Computed values

crystal, space group, expt., theory, result
orthorhombic disilicon dinitride oxide, Cmc21, -, r²SCAN, cohesive energy per atom 6.17 eV per atom
hexagonal Y5Sn3, P63/mcm, volume 28.03 Å³/atom (diffraction), HSEsol, V/N 27.7 Å^3/atom
In4Se3, Pnnm, "longitudinal speed of sound 3.15 km/s (polycrystal, ultrasonic measurement), transverse speed of sound 1.81 km/s (polycrystal, ultrasonic measurement), Debye temperature 198 K (from elastic constants, ultrasonic pulse-echo)", PBE+D3, longitudinal elastic wave velocity 3.08 km s⁻¹; shear-wave speed 1.71 km s⁻¹; Debye temperature θD 186 K
NdVO4, I41/amd, -, r2SCAN0, highest Γ-point phonon frequency including LO-TO splitting 1000 cm⁻¹